According to PET-OMAD-S (machine-learned potential), ScInAlN3 (P3m1) (P3m1 order with 25% unlike pairs) has a formation energy of -1.01 eV/atom.
According to PBE+D3(BJ), In5Ga2SbAs6 (#160) has a formation energy of -0.16 eV/atom.
According to PBEsol, BaSr2Nb3O9 (barium strontium niobium oxide) (#123) (biaxially strained by +2.4% in the (110) plane) has a calculated band gap of 0.00 eV.
As measured, CsF (Fm-3m) has a volume of 27.11 Å³/atom (diffraction). At the PBE level, NaCl-type CsF shows a volume of 28.6 Å³/atom.
According to LDA, LiMo3Se6 (lithium molybdenum selenide) (#164) has a density of states within about 0.2 eV of the Fermi level of 0.535 states/eV per atom.
According to SevenNet-0 (machine-learned potential), Mg2Co3O5 (magnesium cobalt oxide) (#119) has an elastic constant C44 of 45.59 GPa, a Poisson's ratio (Hill average) of 0.381, a longitudinal speed of sound in a polycrystal of 6.184 km/s, a transverse speed of sound in a polycrystal of 2.714 km/s and an elastic Debye temperature of 395.7 K.
When SnO2 (rutile, P42/mnm) is measured, the band gap is 3.5 eV. At the RPBE level, SnO2 (tin oxide) (#137) shows a calculated smallest direct gap of 0.805 eV.
According to PBEsol, Na8IrPtO8 (sodium iridium platinum oxide) (#83) (uniaxial [110] strain of +2.4%) has a volume of 13.4 Å³/atom.
At the PBE level, the Fe-Co compound FeCo7 (#123) (shear strain of +1.12% between the [110] and [001] directions) shows a magnetic moment of 1.75 μB/atom.
According to PET-OMAD-S (machine-learned potential), ordered Ta0.4Nb0.6As (#166) has a shear modulus (Hill average) of 46.07 GPa, a Young's modulus (Hill average) of 125.5 GPa, an elastic constant C11 of 204.8 GPa, an elastic constant C12 of 121.3 GPa, an elastic constant C13 of 132.0 GPa and an elastic constant C33 of 189.1 GPa.
According to r2SCAN, Cs2AuCuO2 (C2/m) has a calculated smallest direct gap of 1.401 eV.
According to PW91, Cs5RbBr6 (P2/m) (-0.8% uniaxial strain along [100]) (remark: doubtful) has a hole mass (harmonic mean over directions) of 1.380 m_e.